Simulation summary

r2SCAN+rVV10 gives the (001) surface of tetragonal SrSnO3 (I4/mcm) (remark: from the mean of two faces 1.5 eV apart; about 1.7 eV more on a face of like energy; the crystal distorts in a learned potential) a CBM depth below vacuum (semi-local functional) of 2.62 eV and a semilocal ionization energy of 5.26 eV. In the lab, SrSnO3 (Pnma) shows an ionisation energy of 8.024 eV (film, 11 nm, in situ UPS).
r2SCAN+rVV10 predicts that indium monophosphide has a ΔEf of -0.35 eV/atom. When it is measured, the formation enthalpy is -75 kJ/mol (298 K, thermochemical tables).
r2SCAN predicts that double perovskite CaSr₂TeO₆ has a self-trapped hole (STH) level above Ev of 2.06 eV and a self-trapping energy for holes of 0.749 eV.
r2SCAN predicts that the (111) facet of antiperovskite AlCo₃C has an electron work function of 4.98 eV.
r2SCAN+rVV10 gives In27SbP26 (F-43m) an average volume per atom of 25.8 Å^3/atom.
HSE06 gives BiSrO₂Cl (Cmcm) a theoretical band gap Eg of 4.50 eV. As measured, it has a band gap of 3.5 eV (powder).
r2SCAN gives CuLa₂Si₂ (C2/m) a K0 of 67 GPa.
r2SCAN, against HSE06's band edges predicts that substitutional Cr on the Si site in 2H-carborundum (P6₃mc) has a donor ionization energy ΔED from the conduction band edge of 2.76 eV, an EA − EV of 2.60 eV and a deepest defect level measured from the nearest band edge of 0.56 eV.
r2SCAN predicts that NbAlCa₂O₆ (Fm-3m) has an electronic contribution to the dielectric constant from r2SCAN of 4.25.
PBEsol predicts that Zr6ON (R32) has a net magnetization of 0.00 μB per atom.
HSE06 with spin-orbit coupling where it matters, over all directions gives Y₆TeO₁₂ (R-3) an average electron effective mass of 0.85 m₀.
HSE06 gives ScBiO₄ (I4₁md) a theoretical band gap Eg of 1.39 eV.
r2SCAN+rVV10 predicts that SrLi₄P₂ (R-3m) has a mass per unit volume of 2.38 g/cm³, an energy above the convex hull of competing phases of -13 meV atom⁻¹ and an E_coh per atom of 3.18 eV/atom.
r2SCAN predicts that the (010) facet of SnTi₂CaO₆ (Pmn2₁) has a H₂ adsorption energy ΔE_ads in the molecular state from r2SCAN of -0.08 eV.
r2SCAN gives the (001) facet of Bi₅In₄Ba₅ (P4nc) a H₂O adsorption energy ΔE_ads in the molecular state from r2SCAN of -0.75 eV.
r2SCAN gives platinum(IV) selenide (R-3m) a shear modulus of 18 GPa and a modulus of elasticity of 44 GPa.
r2SCAN gives the (01-11) facet of Zn₂SrN₂ (P-3m1) a surface formation energy of 0.94 J/m2.
r2SCAN gives NiNb (R-3m) (remark: the magnetic order is undecided) a maximum local magnetic moment of 0.56 Bohr magnetons, a saturation magnetization of 0.11 T, a spin polarization ratio at the Fermi energy (absolute value) of 5 % and a magnetic energy difference ΔE = E_other − EFM (lowest-energy other order) of 0.0 meV per magnetic atom.
r2SCAN gives the (10-12) facet of Ir₂MoTi₃ (P-3m1) an electron work function of 3.75 eV.
HSE06 gives BiBa₆P₃ (P2₁/m) a theoretical band gap Eg of 0.95 eV.
r2SCAN+rVV10 gives dimorphite (As4S3) (Pnma) a mass per unit volume of 3.60 g/cm³, an energy above the convex hull of competing phases of 14 meV atom⁻¹ and an E_coh per atom of 3.19 eV/atom. Experiment gives it a density of 3.58 g/cm³ (dimorphite).
G₀W₀@r2SCAN predicts that Ca₄BiO₁₀B₃ (Cm) has a bandgap calculated with G0W0 of 5.05 eV.
r2SCAN gives interstitial B in Ca2NiPtP2 (Pmc21) a B–host binding energy for a single guest atom of -1.60 eV, a ΔV on adding one B atom of 19.2 Å³ and a B-induced change in net cell magnetic moment (one atom added) of 0.00 Bohr magnetons.
r2SCAN+rVV10 gives Dy3Co3Zn (Cmcm) a shear modulus of 31 GPa and a modulus of elasticity of 83 GPa.